Computed values

The Si$_{\mathrm{Au}}$ defect in L12 Cu$_3$Au [Pm-3m, #221] (substitution level 1/8) was studied in mBEEF, where its density of states within about 0.4 eV of the Fermi level equals 0.284 states/eV per atom.
Cu$_4$AuPd$_5$ [Amm2, #38] was studied in r2SCAN meta-GGA, where its density equals 11.81 g/cm³, its mean distance to the nearest neighbour equals 2.605 Å, its lattice constant a equals 3.966 Å, its lattice constant b equals 3.968 Å, its lattice constant c equals 17.57 Å and its mean distance from Au to its 12 nearest neighbours equals 2.754 Å.
Within HSE06 hybrid DFT, HgPb$_4$SnSe$_6$ [C2, #5] is found to have a calculated band gap of 0.45 eV.
A nanosheet of Mg$_2$SrI$_6$ [C2/m, #12] (1L) was studied in r²SCAN+D3(BJ), where its formation energy equals -1.63 eV per atom.
Within HSE06+D3, CaO$_4$Cl$_2$ [Ccce, #68] is found to have a lattice constant a of 5.714 Å, a lattice constant b of 12.94 Å, a lattice constant c of 5.683 Å, a density of 2.766 g/cm³, a mean distance to the nearest neighbour of 1.682 Å and a mean spacing of the layers of 6.470 Å. Measurements on it find a = 5.743, b = 12.6, c = 5.74 Å (293 K, diffraction, on the paper's own axes). Measurements on CaO4Cl2 (phase not stated) find a density of 2.71 g/cm³ (298 K).
Nb$_5$Se$_4$ [I4/m, #87] was studied in SG4, where its density of states within about 0.4 eV of the Fermi level equals 0.560 states/eV per atom.
Within HSE06 hybrid DFT, the (001) surface of Rh2B [Pnnm] (7.9 Å film) (remark: doubtful: it includes the strain energy of another functional's geometry) is found to have a surface energy of 2.69 J/m².
the Yb$_2$OS$_2$(010) surface [P2$_1$/c, #14] (t$_{film}$ = 13.4 Å) was studied in GAM (remark: 4f levels left out), where its electron affinity equals 3.28 eV.
The (100) surface of Ti4Mo3 [C2/m] (9.5 Å film) was studied in HSEsol, where its work function equals 3.75 eV.
Within HISS, the (11-20) surface of InAu2Sb [R-3m] (4.2 Å film) is found to have a calculated band gap of 0.00 eV.
Within r²SCAN+rVV10+SOC, the P$_{\mathrm{Se}}$ defect (site 2 of 2) in W$_3$NbS$_6$Se$_2$ [P3m1, #156] (substitution level 1/8) is found to have a density of states within about 0.4 eV of the Fermi level of 0.280 states/eV per atom.
Within r2SCAN meta-GGA, the v$_{\mathrm{In}}^{×}$ defect (next to 1 As and 3 Sb) in In$_4$NAs$_2$Sb [R3m, #160] (32-atom supercell) is found to have a mean outward shift of the defect site's first shell of neighbours of -0.465 Å and a largest shift of a host atom of 0.533 Å.
The Cd$_{\mathrm{Mg}}$ defect in Ga$_3$Pd$_2$RhMg$_3$ [P-62m, #189] (substitution level 1/9) was studied in HSE06 hybrid DFT, where its substitution energy equals 0.61 eV.
the MgB$_4$(001) surface [Pnma, #62] (t$_{film}$ = 3.7 Å) was studied in PET-MAD-S 1.6 (machine-learned potential), where its surface energy equals 2.20 J/m².
Within r2SCAN meta-GGA, the AlB2-type Ga$_2$Ba(11-20) surface (t$_{film}$ = 8.7 Å) is found to have a mean distance to the nearest neighbour of 2.842 Å, a distance between the film's outermost nuclei of 7.029 Å and a shortest distance between two atoms of 2.454 Å.
Within r2SCAN meta-GGA, the v$_{\mathrm{Cr}}^{×}$ defect in CrRb$_2$H$_5$ [P4/mmm, #123] (32-atom host supercell, chemical potentials taken from the elemental phases) (remark: not the ground state) is found to have a formation energy of 1.48 eV.
Within HSE06 hybrid DFT, Mg5SSe4 [Imm2] is found to have a formation energy of -1.44 eV per atom.
Within MACE-MPA-0 (machine-learned potential), Y₆MnSn₂ [P6̄2m] is found to have a shear modulus (Hill average) of 22.60 GPa, a Young's modulus (Hill average) of 57.70 GPa, an elastic constant C11 of 73.11 GPa, an elastic constant C12 of 23.76 GPa, an elastic constant C13 of 36.45 GPa and an elastic constant C33 of 49.77 GPa.
Within r2SCAN meta-GGA, the AlNi$_2$Ti(110) surface [Fm-3m, #225] (t$_{film}$ = 4.1 Å) is found to have a calculated band gap of 0.00 eV. In experiments on bulk AlNi2Ti (Heusler, Fm-3m), the band gap is 0 eV (a metal, no gap).
Within DFT (PBEsol), the (100) surface of W5Ag2 [C2/m] (9.2 Å film) is found to have a density of states within about 0.2 eV of the Fermi level of 0.659 states/eV per atom.
InCuLa [P-62m, #189] was studied in r²SCAN+SOC, where its calculated band gap equals 0.00 eV.
Within DFT (PBEsol), a neutral Mn vacancy in a sheet of MnAsSe4 (36-atom cell, from the pure elements) is found to have a formation energy of 3.82 eV.
Within optB86b-vdW, the MoHfGe(001) surface [Pnma, #62] (t$_{film}$ = 8.3 Å) is found to have a work function of 4.50 eV.
Cu$_8$Ca$_2$SbAs$_3$ [Amm2, #38] was studied in PET-OMat-S (machine-learned potential), where its shear modulus (Hill average) equals 30.50 GPa, its Young's modulus (Hill average) equals 81.76 GPa, its highest zone-centre vibration of the computed cell equals 220.0 cm⁻¹, its energy of mixing from CaCu4Sb2 and CaCu4As2 in the P42/mnm structure equals 6.722 meV/atom, its Poisson's ratio (Hill average) equals 0.340 and its longitudinal speed of sound in a polycrystal equals 4.330 km/s.
Within r2SCAN meta-GGA, the MnV$_2$Ti(100) surface [Immm, #71] (t$_{film}$ = 5.8 Å) (remark: doubtful) is found to have a work function of 3.76 eV.
SnTe$_3$ [P4/nmm, #129] was studied in OFR2 (remark: doubtful: it includes the strain energy of another functional's geometry), where its formation energy equals -0.10 eV per atom.
Within r2SCAN meta-GGA, the MoZrGe(010) surface [Pnma, #62] (t$_{film}$ = 3.5 Å) is found to have a surface energy of 2.14 J/m².
The (11-20) surface of CoAuIn [P3m1] (8.9 Å film) was studied in vdW-DF-cx (remark: doubtful: it includes the strain energy of another functional's geometry), where its surface energy equals 1.12 J/m².
Within HSE06 hybrid DFT, the CoHf$_2$Si$_2$(010) surface [C2/m, #12] (t$_{film}$ = 5.8 Å) is found to have a calculated band gap of 0.00 eV.
Within DFT (PBEsol), the Pd$_{\mathrm{Ag}}^{×}$ defect in Ag$_2$Au$_9$Pd [P4/mmm, #123] (24-atom supercell) is found to have a density of states within about 0.4 eV of the Fermi level of 0.314 states/eV per atom.
WNi$_2$Fe [P4/mmm, #123] was studied in DFT (PBEsol), where its density equals 12.99 g/cm³, its mean distance to the nearest neighbour equals 2.468 Å, its mean distance from Fe to its 12 nearest neighbours equals 2.530 Å and its mean distance from Ni to its 12 nearest neighbours equals 2.530 Å.
Within DFT (PBEsol), Ga$_3$Ag$_3$Ca [P2$_1$/m, #11] is found to have a formation energy of -0.26 eV per atom.